SO2 (sulfur dioxide) (P21), P = 0.5 GPa; CAM-B3LYP; calculated electronic band gap 7.58 eV
wurtzite indium antimonide (P63mc), [11-20], [0001] shear strain component = +3.38%; HSE; calculated electronic band gap 0.29 eV; vs expt.: unstrained InSb (zincblende, F-43m): band gap = 0.17 eV (300 K)
spinel zinc gallate; HSE; calculated electronic band gap 4.34 eV
Ni2PtPd5Co4 (P1), P1 atomic arrangement with 35% mixed pairs; HISS; calculated electronic band gap 0.00 eV
Al2AgS4 (P-42m), +1% biaxial strain parallel to (001); HISS; calculated electronic band gap 0.00 eV
MoTiSi2C4 (P3m1); HSE; calculated electronic band gap 0.00 eV
Y4Ba3O9 (R3), -1.2% biaxial strain parallel to (0001); GGA-PBEsol; calculated electronic band gap 3.47 eV; vs expt.: unstrained Y4Ba3O9 (R3): band gap = 5.59 eV (powder, diffuse reflectance)
La4CuO7 (C2/m), +1.6% uniaxial strain along [100]; MGGAC; calculated electronic band gap 0.00 eV
InNi5P (P4/mmm); HSE; calculated electronic band gap 0.00 eV
MnAl12 (Im-3), at 10 GPa; HSE; calculated electronic band gap 0.00 eV
CS2 (carbon disulfide) (Pbcn); HSE06+D3; calculated electronic band gap 4.08 eV
CuTmGe (P63mc), uniaxial strain ∥ [11-20]: +2.4%; GGA-PBEsol; calculated electronic band gap 0.00 eV
C2H8N2 (P21/c); r²SCAN+D4; calculated electronic band gap 4.79 eV
Ru5Cu3Ni (Imm2), +1% biaxial strain parallel to (001); GGA-PBEsol; calculated electronic band gap 0.00 eV
anticotunnite lithium oxide, -1.5% biaxial strain parallel to (100); GGA-PBEsol; calculated electronic band gap 5.94 eV; vs expt.: unstrained Li2O (Fm-3m): band gap = 8.0 eV (single crystal)
FeSi-type AlPt; rev-vdW-DF2; calculated electronic band gap 0.00 eV; vs expt.: band gap = 0 eV (a metal, no gap)
Cd2Ag2ScLaSb4 (P3m1); PBE0; calculated electronic band gap 1.15 eV
Mg3Be2Se2Te3 (R3m), +2% biaxial strain in (0001), no Poisson relaxation; HSE; calculated electronic band gap 2.26 eV
PbGe3SSe3 (Cm), uniaxial strain ∥ [010]: -1.5%; WC; calculated electronic band gap 0.22 eV
Mn4Sc2SiGeC2 (Amm2); r²SCAN; calculated electronic band gap 0.00 eV
CuLi2SbS4 (Pc), -2% biaxial strain parallel to (001); DFT-LDA; calculated electronic band gap 0.94 eV
ZnCd2PbSe4 (Cm), +1.6% biaxial strain in (010), no Poisson relaxation; HSE; calculated electronic band gap 0.96 eV
SnZnPb2Te4 (P2/m); HSE; calculated electronic band gap 0.00 eV
GaZnCd4N2 (P-6m2), using the Co4ZnGaN2 cell parameters; vdW-DF-cx; calculated electronic band gap 0.00 eV